DFT results

- CN2Si [Pmn21]: HSE06+D3(BJ) (remark: doubtful: it includes the strain energy of another functional's geometry) formation energy -0.13 eV/atom
- AgLiO4Sr2 [P4/mmm]: vdW-DF-C09 formation energy -2.13 eV/atom
- orthopyroxene GeMgO3, -0.75% equibiaxial strain in (001): DFT-PBEsol energy relative to the unstrained cell 0.837 meV/atom, mean in-plane stress, positive in tension -1.583 GPa
- Ag4SrZn [P-6m2], +1% equibiaxial strain in (0001): DFT-PBEsol volume 20.6 Å³/atom
- Ta2MoSiC4 [P3m1]: DFT-r2SCAN density of states within about 0.2 eV of the Fermi level 0.510 states/eV per atom
- L12 Rh3Ti: DFT-r2SCAN volume 14.0 Å³/atom; vs observed: volume = 13.96 Å³/atom (diffraction)
- C3H12TlN [R3m], at 3 GPa: HSE06+D3 lattice constant a 8.713 Å, lattice constant c 6.690 Å, density 3.018 g/cm³, mean distance to the nearest neighbour 1.261 Å, mean distance from the Tl site to its 3 nearest neighbours 1.721 Å
- GeO10Sc4Si [I-4m2], shear strain of +3% between the [110] and [001] directions: DFT-HSE06 calculated band gap 4.59 eV
- PbSnMg2Se4 [R3m]: DFT-PBEsol volume 23.9 Å³/atom
- SrMnWO6 [P312]: DFT-PBEsol hole mass (harmonic mean over directions) 1.727 m_e, shear modulus (Hill average) 47.07 GPa, Young's modulus (Hill average) 123.2 GPa, elastic constant C11 230.7 GPa, elastic constant C12 106.9 GPa, elastic constant C13 62.83 GPa
- NbO6Ti2 [P312]: SevenNet-l3i5 (machine-learned potential) volume 10.9 Å³/atom
- AsBePSn [Cc]: vdW-DF2 (remark: doubtful) mean electron effective mass 0.33 m_e
- AgCo2Ge4 [R-3m]: PET-OMat-S (machine-learned potential) shear modulus (Hill average) 41.76 GPa, Young's modulus (Hill average) 110.5 GPa, elastic constant C11 160.4 GPa, elastic constant C12 86.05 GPa, elastic constant C13 63.32 GPa, elastic constant C33 192.4 GPa
- GaNiW6 [Pm-3]: BEEF-vdW (remark: doubtful) extinction coefficient at 589 nm 3.623
- FeNi8Pt2 [C2/m]: DFT-PBEsol lattice constant a 12.84 Å, lattice constant b 3.585 Å, lattice constant c 5.672 Å, density 12.11 g/cm³, mean distance to the nearest neighbour 2.449 Å, β of the conventional cell 106.0 °
- Al7CoCu4 [Cmm2]: MACE-MPA-0 (machine-learned potential) formation energy -0.13 eV/atom
- AsCa2Cs2P [I-4m2]: DFT-PBEsol volume 34.7 Å³/atom
- In2GaAlN4 [Amm2], +0.5% uniaxial strain along [100]: B3PW91 calculated smallest direct gap 2.184 eV, median energy of the optical transitions 8.087 eV
- AuPt2 [Fd-3m]: PET-OMAD-S (machine-learned potential) formation energy 0.25 eV/atom
- CoMoNb [I4mm]: DFT-PBEsol volume 14.2 Å³/atom
- layered perovskite La2O7Ti2 [P21]: r2SCAN+D3(BJ) hole mass (harmonic mean over directions) 2.130 m_e
- Cl4Ge2H2 [P21/c]: PBEsol+D3 volume 21.0 Å³/atom
- WMo3 [P2/m], +1.5% uniaxial strain along [001]: WC density of states within about 0.2 eV of the Fermi level 0.601 states/eV per atom, mean Fermi velocity 6.931 10⁵ m/s
- GeMn6Zn [P-6m2]: DFT-r2SCAN density of states within about 0.2 eV of the Fermi level 0.880 states/eV per atom, spin polarisation near the Fermi level -57.65 %, shear modulus (Hill average) 54.11 GPa, Young's modulus (Hill average) 127.8 GPa, elastic constant C11 128.2 GPa, elastic constant C12 32.37 GPa
- AlB2N2P [P3m1]: M06-SX calculated band gap 1.66 eV
- MnNi7 [Fm-3m]: DFT-r2SCAN calculated band gap 0.00 eV
- TaMoCo [I4mm]: EAM (force field) (remark: doubtful: it relaxed to a cell whose proportions differ from the given one's by over 8%) lowest optical phonon at the zone centre (negative if imaginary) 142.9 cm⁻¹
- Ni3Cu5 [P4mm]: DFT-PBEsol volume 11.0 Å³/atom
- AsCV3 [Cmcm]: N12 volume 11.4 Å³/atom; vs observed: volume = 12.21 Å³/atom (diffraction)
- CaSrTe4 [P4/nbm], ε_[110] = +1.6%, uniaxial: vdW-DF3-opt1 calculated band gap 0.00 eV
- AlGaLi2O4 [Pmn21]: PET-OMat-S (machine-learned potential) (remark: without LO-TO splitting) highest zone-center phonon frequency 740 cm-1
- ZrLiGe [I4/mmm]: OFR2 formation energy -0.64 eV/atom